Computed values

compound & symmetry & system & functional & mean atomic volume [Å3/atom] & observed \\
\hline
BaRh2Ge2As4 & P21/c & no spin & DFT (r2SCAN) & 21.7 & - \\
LaAu$_{2}$InO$_{4}$ & P$\bar{1}$, triclinic & - & DFT (r2SCAN) & 15.7 & - \\
LiNiPO4 & Pnma & - & hybrid DFT (HSE06) & 9.8 & volume = 9.81 Å³/atom (diffraction) \\
YIn$_{2}$N$_{3}$ & R3m, rhombohedral & - & DFT (r2SCAN) & 15.5 & - \\
V$_{2}$Se & P4/nmm, tetragonal & - & r²SCAN+rVV10 & 15.9 & - \\
V7Tc7Ni3Al4B14 & Amm2 & no spin & DFT (r2SCAN) & 9.9 & - \\
Lu$_{2}$MoO$_{5}$ & P2/m, monoclinic & - & DFT (r2SCAN) & 12.6 & - \\
ordered Zr$_{2.5}$Ti$_{0.5}$N & Cmcm, orthorhombic & - & DFT (r2SCAN) & 17.4 & - \\
FeAlSb & P4/mbm, tetragonal & - & r²SCAN+rVV10 & 17.6 & - \\
BiSc$_{2}$Se$_{5}$ & C2/m, monoclinic & - & r²SCAN+rVV10 & 25.5 & - \\
Sc$_{2}$Hf$_{4}$O$_{11}$ & Amm2, orthorhombic & - & DFT (r2SCAN) & 10.9 & - \\
Heusler Co$_{2}$TaAl & - & - & r²SCAN+rVV10 & 12.9 & - \\
Mn$_{3}$AlAs$_{3}$ & P2$_{1}$/m, monoclinic & - & r²SCAN+rVV10 & 16.7 & - \\
MnAl3Ge & Pmm2 & no spin & DFT (r2SCAN) & 15.3 & - \\
Rh$_{2}$ZrS$_{5}$ & P$\bar{3}$m1, trigonal & - & r²SCAN+rVV10 & 20.5 & - \\
PtHfTeSe$_{6}$ & Pm, monoclinic & - & r²SCAN+rVV10 & 25.1 & - \\
ordered Cd$_{0.4}$Zn$_{0.6}$O & Cmc2$_{1}$, orthorhombic & - & DFT (r2SCAN) & 12.6 & - \\
Sc$_{6}$Zr$_{2}$S$_{9}$ & P$\bar{3}$1m, trigonal & - & r²SCAN+rVV10 & 18.3 & - \\
Sc$_{3}$Se$_{3}$S & Cm, monoclinic & - & r²SCAN+rVV10 & 21.8 & - \\
Zn$_{2}$GaAlSb$_{2}$Se$_{2}$ & P2$_{1}$, monoclinic & - & r²SCAN+rVV10 & 25.5 & - \\
Mg$_{3}$RuO$_{5}$ & Pmmm, orthorhombic & - & DFT (r2SCAN) & 12.0 & - \\
GeN & P2$_{1}$/m, monoclinic & - & DFT (r2SCAN) & 13.6 & - \\
BiInTe & P$\bar{3}$m1, trigonal & - & optB86b-vdW & 36.0 & - \\
ScSi$_{3}$N$_{5}$ & Pbca, orthorhombic & - & DFT (r2SCAN) & 11.1 & - \\
LaSc$_{2}$NbS$_{6}$ & P2$_{1}$/m, monoclinic & - & r²SCAN+rVV10 & 20.3 & - \\
scheelite-type lutetium orthovanadate & I4$_{1}$/a, tetragonal & - & DFT (r2SCAN) & 11.3 & LuVO4 (I41/amd): volume = 12.80 Å³/atom (298 K, diffraction) \\
black dioptase (copper metasilicate) & R$\bar{3}$, rhombohedral & - & DFT (r2SCAN) & 15.6 & volume = 15.50 Å³/atom (diffraction) \\
Pd2Cu & Pnma & - & DFT (r2SCAN) & 13.9 & - \\
zirconia & Pbcn, orthorhombic & - & DFT (r2SCAN) & 12.4 & ZrO2 (P21/c): volume = 11.72 Å³/atom (diffraction) \\
Cr$_{3}$Ni$_{2}$C & P4$_{1}$32, cubic & - & DFT (r2SCAN) & 10.8 & - \\
Ni$_{2}$Au & Fd$\bar{3}$m, cubic & - & DFT (r2SCAN) & 12.7 & - \\
Na$_{2}$AgCr$_{2}$O$_{8}$ & P$\bar{1}$, triclinic & - & hybrid DFT (HSE06) & 15.4 & - \\